DFT results

MgScIrNi (F-43m), platinum-on-iridium substitution, 1 out of 8 / N12 / density of states within about 0.4 eV of the Fermi level 0.459 states/eV per atom
MgLa2Ge2 (P4/mbm), neutral antisite germanium on the magnesium sublattice, periodic cell with 30 atoms / GGA-PBEsol / density of states within about 0.4 eV of the Fermi level 0.420 states/eV per atom
Ir2Ga (P2/m) / rev-vdW-DF2 / density of states within about 0.4 eV of the Fermi level 0.580 states/eV per atom
Sn3Si4Ge7 (Imm2), neutral antisite silicon on the tin sublattice (site 1 of 3), periodic cell with 28 atoms / GGA-PBEsol / density of states within about 0.4 eV of the Fermi level 0.065 states/eV per atom
Pt8Ag3PdGe4 (Cm) / HISS+SOC / density of states within about 0.4 eV of the Fermi level 0.265 states/eV per atom
V4InAlC2 (P-6m2), neutral In-on-Al antisite, 32-atom cell / r2SCAN+SOC / density of states within about 0.4 eV of the Fermi level 0.601 states/eV per atom
ordered PtSe1.2Te0.8 (P-1) / r2SCAN+SOC / density of states within about 0.4 eV of the Fermi level 0.304 states/eV per atom
MgZr3Ir2NiAlGa (Pm) / DFT-LDA / density of states within about 0.4 eV of the Fermi level 0.601 states/eV per atom
Fe2Ge (P-62m), aluminum-on-iron substitution (12-fold site), 1 out of 18 / GGA-PBEsol / density of states within about 0.4 eV of the Fermi level 0.806 states/eV per atom / spin polarisation near the Fermi level -52.52 % / net spin moment of the cell 32.16 μB / largest spin moment on one atom 2.303 μB
ordered Na0.625Li0.375 (Im-3m), magnesium-on-sodium substitution (next to 8 Na), 1 out of 20 / HSE06 hybrid DFT / density of states within about 0.4 eV of the Fermi level 0.440 states/eV per atom
ordered In0.25Al0.75BAs2 (Cm), phosphorus-on-arsenic substitution (site 7 of 8), 1 out of 24 / HSE06 hybrid DFT / density of states within about 0.4 eV of the Fermi level 0.039 states/eV per atom
BaMn2Bi2 (P21/m) / GGA-PBEsol (remark: not the ground state) / density of states within about 0.4 eV of the Fermi level 0.800 states/eV per atom / spin polarisation near the Fermi level -23.87 % / shear modulus (Hill average) 23.16 GPa / Young's modulus (Hill average) 58.76 GPa / largest spin moment on one atom 3.626 μB / Poisson's ratio (Hill average) 0.268 [lab value: BaMn2Bi2 (ThCr2Si2-type, I4/mmm): ordered moment = 3.83 μB (single crystal, for Mn, 4 K, single-crystal neutron diffraction)]
MoFeRh14 (P4/mmm) / GGA-PBEsol / density of states within about 0.4 eV of the Fermi level 1.196 states/eV per atom / spin polarisation near the Fermi level 3.40 % / largest spin moment on one atom 2.917 μB
Mo3ReS5Se3 (Cm), neutral sulfur-site vacancy (site 5 of 5), periodic cell with 24 atoms / r2SCAN meta-GGA / density of states within about 0.4 eV of the Fermi level 0.358 states/eV per atom
Rh2NiZn3 (P4/mmm) / r2SCAN meta-GGA / density of states within about 0.4 eV of the Fermi level 0.568 states/eV per atom
A15 V3Al / TASK / density of states within about 0.4 eV of the Fermi level 1.001 states/eV per atom / spin polarisation near the Fermi level -27.69 % / largest spin moment on one atom 0.573 μB